Calculated properties

| crystal | space group | system | theory | V/N [A^3/atom] | measured |
|---|---|---|---|---|---|
| rutile molybdenum dioxide | P4₂/mnm | +1.5% biaxial strain in the (110) plane | DFT (PBEsol) | 11.5 | unstrained MoO2 (P42/mnm): volume 11.02 Å³/atom (diffraction) |
| VCo₂Sn | Fm3̄m | - | DFT (PBEsol) | 13.1 | volume 13.46 Å³/atom (diffraction) |
| KTP-type RbTiPO₅ | - | at 2.5 GPa | DFT (r2SCAN) | 13.6 | RbTiPO5 (Pna21) at ambient pressure: volume 14.00 Å³/atom (diffraction) |
| IrPt5Cu4 | P4/mmm | - | DFT (r2SCAN) | 13.7 | - |
| Sc₃ZrNi₂ | P4/mmm | - | SOGGA11 | 19.5 | - |
| ScV₂B₆ | P6/mmm | P6/mmm order with 42% unlike pairs | DFT (PBEsol) | 8.3 | - |
| V8Zn | I4/mmm | - | PET-OMat-S (machine-learned potential) | 13.6 | - |
| C₁₂H₁₀Cl₂HgN₂O₄ | P1̄ | - | r2SCAN+D3(BJ)-ATM | 11.1 | volume 11.63 Å³/atom (298 K, diffraction) |
| Cs₂InCl₅ | P4/mmm | - | PET-OMat-S (machine-learned potential) | 38.2 | - |
| SC16 gallium arsenide | Pa3̄ | +1% uniaxial strain along [110] | HISS | 20.8 | unstrained GaAs (F-43m): volume 22.59 Å³/atom (diffraction) |
| Pd5AuAgIn5 | Cm | -0.5% biaxial strain in the (100) plane | PET-OMAD-S (machine-learned potential) | 19.9 | - |
| SnPb2Si13 | P-42m | +2.4% biaxial strain in the (001) plane | SG4 | 23.1 | - |
| Y₄CoCuS₂ | Amm2 | - | WC | 20.4 | - |
| trinickel tetraselenide | R3̄m | - | r2SCAN+rVV10 | 17.1 | Ni3Se4 (C2/m): volume 16.79 Å³/atom (diffraction) |
| Ga₄BPAs₄ | Imm2 | +1% biaxial strain in the (100) plane | GFN1-xTB (tight binding) | 21.6 | - |
| Sr2Au2Bi | Immm | - | hybrid DFT (HSE06) | 28.9 | - |
| Al₅As₃Se₃ | Pmm2 | - | hybrid DFT (HSE06) | 24.1 | - |
| BeAu2F4 | I-42m | - | SevenNet-0 (machine-learned potential) | 14.7 | - |
| V6MnCo | Cmmm | at 7.5 GPa | DFT (r2SCAN) | 11.8 | - |
| SbAl₄PAs₄ | Imm2 | - | DFT (r2SCAN) | 24.3 | - |
| Li₅PS₄Cl₂ | Amm2 | - | PET-OMAD-S (machine-learned potential) | 18.1 | - |
| MgGeZnSe₃ | P3m1 | at 1 GPa | DFT (PBEsol) | 19.9 | - |
| Mg₆SnO₈ | Fm3̄m | - | MACE-MPA-0 (machine-learned potential) | 10.9 | - |
| Nb2CSe2 | P-3m1 | - | vdW-DF3-opt2 | 17.2 | - |
| Tl₂Cu₂ZrSe₄ | C2/m | +1% biaxial strain in the (001) plane | PET-MAD-S 1.6 (machine-learned potential) | 23.9 | - |
| ZnO2 | Pa-3 | +1.5% uniaxial strain along [111] | hybrid DFT (HSE06) | 9.8 | - |
| NbCoNiAl | F-43m | -0.5% biaxial strain in the (001) plane | DFT (PBEsol) | 12.8 | - |
| IrPt₄Ni₃ | I4/mmm | - | DFT (r2SCAN) | 13.5 | - |
| MnRhCoAl | P4̄3m | - | DFT (r2SCAN) | 12.8 | - |
| Ba₂PbS₃ | P3̄m1 | - | DFT (r2SCAN) | 30.9 | - |
| Ti₃FeS₆ | R3̄ | - | DFT (PBEsol) | 15.5 | - |
| VSb₃Se₈ | R3̄m | - | vdW-DF2 | 29.4 | - |